bond-order (force field) run on CdTe finished: atomic volume = 34.1 Å³/atom; vs experiment: volume = 34.01 Å³/atom (diffraction)
DFT-r2SCAN run on NiNb [P4/mmm, tetragonal] finished: intrinsic resistivity at 300 K = 15.2 μΩ·cm; vs experiment: NiNb (amorphous): resistivity = 195 μΩ cm (metallic glass)
rVV10 run on Mo3TiS2Se6 [P3m1, trigonal], (0001) biaxial strain, ε = -3% finished: mean density of states in a window of roughly ±0.4 eV centred on EF = 0.224 states/eV per atom, E_strain = 23.89 meV per atom, mean in-plane stress (negative in compression) = -6.189 GPa
PET-OMat-S (machine-learned potential) run on CuRu [P4mm, tetragonal] finished: atomic volume = 13.0 Å³/atom
DFT-r2SCAN run on spinel Mg2GeO4, +2% equibiaxial strain in (001), other strain components zero finished: nearest-neighbor distance averaged over all atoms = 1.877 Å, minimum first-shell distance around Ge = 1.798 Å, longest Ge–neighbour distance in the first coordination sphere = 1.798 Å
MS1 run on InLaO3 [P2_1/m, monoclinic] (remark: doubtful: it includes the strain energy of another functional's geometry) finished: E_f = -2.59 eV atom⁻¹
DFT-HSE06 run on HfCdNa2Se2Te2 [Fmm2, orthorhombic] finished: density ρ = 4.487 g/cm^3, nearest-neighbor distance averaged over all atoms = 2.689 Å, cell parameter a = 8.666 Å, b-axis lattice constant = 9.067 Å, c-axis length = 14.13 Å, mean distance between the sodium site and the 4 closest atoms = 2.983 Å
r2SCAN+D3(BJ)-ATM run on YLaK2Te4 [P2/m, monoclinic] finished: εs = 11.7
DFT-r2SCAN run on lithium niobate-type ZnGeO3 finished: atomic volume = 9.5 Å³/atom
MGGAC run on KClF6 [R-3], +2.25% uniaxial strain along [11-20] finished: theoretical band-gap energy = 3.62 eV
DFT-HSE06 run on In4Sr2BaO9 [R32, rhombohedral] (remark: doubtful: it includes the strain energy of another functional's geometry) finished: mixing enthalpy with respect to R32 Ba3In4O9 and R32 Sr3In4O9 = -4.370 meV per atom
DFT (LDA) run on Mg2Mn2SiGe [Imma] (remark: not the ground state) finished: net spin moment = 0.82 μ_B/atom
DFT-PBEsol run on ZnHg2MgTe4 [R3m, rhombohedral] finished: atomic volume = 32.5 Å³/atom
r2SCAN+D3(BJ)-ATM run on GaCu2ScO4 [P-3m1, trigonal] finished: E_f = -2.04 eV atom⁻¹
DFT-HSE06 run on GaPd2Zr [P6_3/mmc, hexagonal] finished: mean density of states in a window of roughly ±0.2 eV centred on EF = 0.493 states/eV per atom
DFT-PBEsol run on BaInAl3 [F222] (remark: doubtful) finished: mean density of states in a window of roughly ±0.4 eV centred on EF = 0.287 states/eV per atom
PET-OMat-S (machine-learned potential) run on Mg2Rb2AsSb [P4mm, tetragonal] finished: E_f = -0.60 eV atom⁻¹
PET-OMAD-S (machine-learned potential) run on Ta3B4 [Immm, orthorhombic] finished: atomic volume = 10.2 Å³/atom; vs experiment: volume = 10.30 Å³/atom (diffraction)
DFT-PBEsol run on AgSn2 [Fm-3m], -0.8% biaxial strain in the (111) plane finished: atomic volume = 24.8 Å³/atom
PET-OMat-S (machine-learned potential) run on Ba2Te2SeS [P1, triclinic], (001) biaxial strain, ε = -1.2% finished: E_strain = 1.631 meV per atom, mean in-plane stress (negative in compression) = -0.571 GPa
HSE12s run on AlTi4O2S [P-6m2, hexagonal] finished: atomic volume = 12.1 Å³/atom
BLYP run on Ir4NiCo [P4/mmm, tetragonal] finished: mean density of states in a window of roughly ±0.2 eV centred on EF = 1.216 states/eV per atom, spin polarization around the Fermi energy = -2.65 %, maximum atom-resolved spin moment = 1.155 μ_B
vdW-DF2 run on ZrMg6O8 [Fm-3m, cubic] finished: atomic volume = 11.1 Å³/atom
HSE12+SOC run on Cs3F2Br [P-3m1, trigonal], (10-10) biaxial strain, ε = -3% finished: theoretical band-gap energy = 5.79 eV
PET-OMat-S (machine-learned potential) run on anti-CdI2-type Ti2O, +4.5% shear deformation between [11-20] and [1-100] finished: lowest q = 0 optical phonon frequency ν_opt (minus sign if imaginary) = 141.7 1/cm
DFT-PBEsol run on Rh3AsP [I2_12_12_1, orthorhombic] (remark: without LO-TO splitting) finished: top zone-centre optical mode = 419 1/cm
HISS run on rocksalt YN [Fm-3m, cubic], (001) biaxial strain, ε = +0.5% finished: lowest q = 0 optical phonon frequency ν_opt (minus sign if imaginary) = 226.8 1/cm
PET-OMat-S (machine-learned potential) run on ZnMgK2STe2 [Cm, monoclinic] (remark: without LO-TO splitting) finished: top zone-centre optical mode = 368 1/cm
DFT-PBEsol run on Ba2SiS4 [Ama2, orthorhombic] (remark: without LO-TO splitting) finished: top zone-centre optical mode = 514 1/cm
PET-OMat-S (machine-learned potential) run on chalcopyrite BeGeN2 finished: atomic volume = 9.4 Å³/atom
rVV10 run on BaSb2Te4 [R-3m] finished: lowest q = 0 optical phonon frequency ν_opt (minus sign if imaginary) = 29.04 1/cm
r2SCAN+D3(BJ) run on Cs6OTe2 [P-3m1, trigonal] finished: atomic volume = 41.8 Å³/atom